Simulation summary

When MnFe3 (Pm-3m) (+0.5% biaxial strain in the (001) plane) is calculated with MACE-MPA-0 (machine-learned potential), the softest optical mode frequency at q = 0 (negative if unstable) is 130.9 cm⁻¹.
As measured, Cs2SnBr2I4 (alloy, Fm-3m) has an optical gap of 1.4 eV (film, UV-vis-NIR absorption edge). When Cs2SnBr2I4 (Imm2) (+1.6% uniaxial strain along [001], other dimensions held) is calculated with PW91, the computed bandgap energy is 0.52 eV.
When TaNb2W3 (C2/m) is calculated with PET-OMat-S (machine-learned potential), the compression modulus is 227 GPa.
When NbMo2CN2 (P-6m2) (-0.5% biaxial strain in the (11-20) plane) is calculated with PET-OMat-S (machine-learned potential), the energy difference ΔE with respect to the unstrained lattice is 1.173 meV per atom and the mean biaxial stress (tension positive) is -3.669 GPa.
In the lab, SrHfO3 (perovskite, Pm-3m) at ambient pressure shows a = 4.08 Å (cubic perovskite cell). When SrHfO3 (strontium hafnate) (Pm-3m) (at 20 GPa) is calculated with r²SCAN (remark: doubtful), the lattice constant a is 3.982 Å, the average nearest-neighbour interatomic distance is 2.156 Å and the mean Hf-site bond distance (CN = 6) is 1.991 Å.
We ran LDA on GeSiSb2Cl2 (Pmm2) (remark: doubtful) and found that its DOS within ~0.2 eV of EF is 0.347 states/eV per atom.
We ran PBEsol on stannite-type Cu2FeGeSe4 and found that its formation enthalpy is -0.19 eV per atom.
We ran PBE on TiSiC2 (P3m1) (on the lattice of HfSiC2) and found that its direction-averaged hole mass mh (harmonic mean) is 0.647 m_0.
In experiments on Ba3In2O5Cl2 (I4/mmm), the volume is 18.64 Å³/atom (diffraction). When Ba3In2O5Cl2 (I4/mmm) is calculated with PW91, the volume per atom is 19.7 A^3/atom.
When SiO2 (P3221) is measured, the static permittivity is 4.5 (quartz, approximate). When low quartz (silica) is calculated with PBE, the εs is 4.6.
Experiment gives unstrained Ni3Fe (Pm-3m) an ordered moment of 3 μB (for Fe, ordered alloy, approximate value, neutron scattering). We ran PBEsol on Ni3Fe (R-3m) (+1% biaxial strain in the (11-20) plane) and found that its DOS within ~0.2 eV of EF is 1.214 states/eV per atom, its average vF is 2.685 10⁵ m/s, its degree of spin polarisation around EF is -66.25 %, its maximum local spin moment is 2.457 Bohr magnetons, its energy difference ΔE with respect to the unstrained lattice is 2.570 meV per atom and its mean biaxial stress (tension positive) is 4.049 GPa.
When Ti3Al (trititanium aluminide) (P6_3/mmc) is calculated with r²SCAN, the softest optical mode frequency at q = 0 (negative if unstable) is 156.0 cm⁻¹.
When TaNbP2 (Pmmn) is calculated with SevenNet-l3i5 (machine-learned potential), the softest optical mode frequency at q = 0 (negative if unstable) is -42.90 cm⁻¹.
When NaLuS2 (sodium lutetium sulfide) (R-3m) is calculated with revPBE, the formation enthalpy is -1.84 eV per atom.
When SrSn3 (Pm-3m) is calculated with r²SCAN (remark: without LO-TO splitting), the highest Γ-point phonon frequency is 148 cm⁻¹.
We ran PBE on ZrSi3O8 (C2) and found that its volume per atom is 16.8 A^3/atom.
We ran LDA on Al4InN5 (Immm) and found that its direction-averaged hole mass mh (harmonic mean) is 1.583 m_0.
When Mg2ZrHfS6 (R3) is calculated with PET-OMat-S (machine-learned potential), the volume per atom is 21.2 A^3/atom.
We ran r²SCAN on a sheet of Zn3CdBr8 (on the lattice of Zn3CoBr8) and found that its electron affinity is 3.25 eV.
When InGaPSb (Pmm2) is calculated with PW91, the softest optical mode frequency at q = 0 (negative if unstable) is 55.36 cm⁻¹.
We ran PBEsol on W2MoO9 (P-3m1) and found that its volume per atom is 13.7 A^3/atom.
In experiments on unstrained BP (F-43m), the band gap is 2.0 eV (300 K). When wurtzite boron phosphide (+0.5% biaxial strain in the (0001) plane) is calculated with PBE0, the computed bandgap energy is 2.56 eV.
We ran PBEsol on Ga2Al3P5 (C2) (on the lattice of Ga2Al3As5) and found that its softest optical mode frequency at q = 0 (negative if unstable) is 116.0 cm⁻¹, its ⟨ε∞⟩ is 9.783 and its n_avg (long-wavelength limit, mean over directions) is 3.128.
We ran r²SCAN on SrNiMnAs2 (I-4m2) and found that its formation enthalpy is -0.79 eV per atom.
We ran PBE on HfTiV2O8 (C222) (-1.5% biaxial strain in the (010) plane, other dimensions held) and found that its DOS within ~0.4 eV of EF is 0.404 states/eV per atom, its degree of spin polarisation around EF is 92.82 % and its maximum local spin moment is 0.966 Bohr magnetons.
In experiments on Te (trigonal, P3121) at ambient pressure, the highest zone-centre phonon is 140 cm⁻¹ (300 K, Raman scattering). We ran PBE+D3(BJ) on trigonal tellurium (P3_121) (at 4.5 GPa) (remark: without LO-TO splitting) and found that its highest Γ-point phonon frequency is 131 cm⁻¹.
When zinc-blende SiGe (at 1 GPa) is calculated with Tersoff (force field), the volume per atom is 21.0 A^3/atom.
We ran PET-OMat-S (machine-learned potential) on Na2ScBiSb (P4/nmm) and found that its volume per atom is 31.5 A^3/atom.
When InAlO3 (C2/m) is calculated with PBE, the lattice constant a is 11.34 Å, the b lattice parameter is 3.093 Å, the c lattice constant is 6.644 Å, the mass per unit volume is 5.593 g/cm³, the average nearest-neighbour interatomic distance is 1.947 Å and the β angle of the conventional unit cell is 104.7 °.
When TiTaCo6 (P4/mmm) is calculated with MACE-MPA-0 (machine-learned potential) (remark: without LO-TO splitting), the highest Γ-point phonon frequency is 272 cm⁻¹.
When HfZrC2 (R-3m) is calculated with PBEsol, the DOS within ~0.2 eV of EF is 0.150 states/eV per atom.
When AgAl (R-3m) (-1.2% biaxial strain in the (0001) plane) is calculated with PBEsol, the volume per atom is 16.0 A^3/atom.